Simulation summary

Calculations on KIn3I4 in Cmmm with r²SCAN yield a lowest q = 0 optical phonon frequency ν_opt (minus sign if imaginary) of 15.26 cm⁻¹.

With GGA-PBEsol, we obtain for CoIrSb2O8 in P-1 a volume of 11.2 Å3/atom.

Calculations on Cd2AlIn3S8 in R-3m with HSE yield a calculated band gap of 2.50 eV.

Calculations on TiCo4Al3 in I4/mmm (at 6 GPa) with r²SCAN yield a relative change in volume ΔV/V_0 of -2.959 %.

With SevenNet-l3i5 (machine-learned potential), we obtain for Cr3Rh13 in Amm2 a volume of 13.8 Å3/atom.

Calculations on AgNaIn2Se4 in I-42m with PET-OMat-S (machine-learned potential) yield a compression modulus of 36 GPa.

Calculations on Ir2CuZn5 in I4/mmm with GGA-PBEsol yield a DOS within ~0.2 eV of E_F of 0.386 states/eV per atom.

Calculations on L12 TiPd3 in Pm-3m (+1.2% biaxial strain in the (111) plane) with LDA (remark: without LO-TO splitting) yield a highest Γ-point phonon frequency of 224 cm⁻¹.

Experiment gives FeTeCl7 (P1) at ambient pressure a volume of 29.35 Å³/atom (diffraction). Calculations on FeTeCl7 in P1 (at 8 GPa) with rev-vdW-DF2 yield a volume of 21.3 Å3/atom.

With r²SCAN, we obtain for Sc2InSe in R-3m an enthalpy of formation of -1.14 eV atom⁻¹.

With HSE06+D3(BJ), we obtain for C5H4N2O3S2 in P-1 (at 0.5 GPa) a calculated minimum direct band gap of 3.291 eV.

Calculations on FeNiAl2 in P4/mmm with HSE12 yield a volume of 11.4 Å3/atom.

Calculations on CsTaCl6 (cesium hexachlorotantalate) in F-43m with HSE yield a Voigt-Reuss-Hill Poisson ratio ν_VRH of 0.354, a v_L (polycrystal) of 1.459 km s⁻¹, a polycrystalline transverse sound velocity of 0.694 km s⁻¹ and a Debye temperature derived from elastic moduli of 69.52 K.

With TPSS, we obtain for Ge4H11NO2Te in Pmn2_1 (remark: doubtful: it includes the strain energy of another functional's geometry) an enthalpy of formation of 0.04 eV atom⁻¹.

With HSE, we obtain for NiTeMoO6 in P2_12_12 (remark: not the ground state) a highest spin moment of any atom of 1.758 μB.

Calculations on C8H5ClN4 in P-1 with rVV10 (remark: doubtful) yield a CBM effective mass of 1.77 m_0.

Calculations on C8H6N2O2Se4 in P-1 with rVV10 yield a directionally averaged hole effective mass (harmonic mean) of 0.418 m_0.

Calculations on MgAg2SnSe4 in I-42m (+0.75% biaxial strain in the (110) plane) with HSE yield a calculated band gap of 1.05 eV.

With HSE, we obtain for CO2 (carbon dioxide) in Fm-3m a DOS within ~0.4 eV of E_F of 0.434 states/eV per atom.

In experiments on AsSe (P21/c) at ambient pressure, the volume is 26.68 Å³/atom (diffraction). With rev-vdW-DF2, we obtain for AsSe in Cmc21 (at 4.5 GPa) a volume of 21.1 Å3/atom.

Measurements on unstrained Nb2Se (C2/m) find a volume of 18.51 Å³/atom (diffraction). Calculations on Nb2Se in P4/nmm (+2% biaxial strain in the (001) plane) with r²SCAN+D3(BJ) yield a volume of 19.3 Å3/atom.

Calculations on Ni10CuPd in P-6m2 with MACE-MPA-0 (machine-learned potential) yield a G_VRH of 76.12 GPa, a Hill-averaged Young's modulus of 201.2 GPa, an elastic stiffness coefficient c11 of 308.7 GPa, an elastic stiffness coefficient c12 of 158.1 GPa, an elastic stiffness coefficient c13 of 107.2 GPa and an elastic stiffness coefficient c33 of 329.2 GPa.

With r²SCAN, we obtain for Ni3B2 in Immm an enthalpy of formation of -0.23 eV atom⁻¹.

With PET-MAD-S 1.6 (machine-learned potential), we obtain for CaMgNiGa2 in P4/mmm (at 3 GPa) a volume of 19.0 Å3/atom.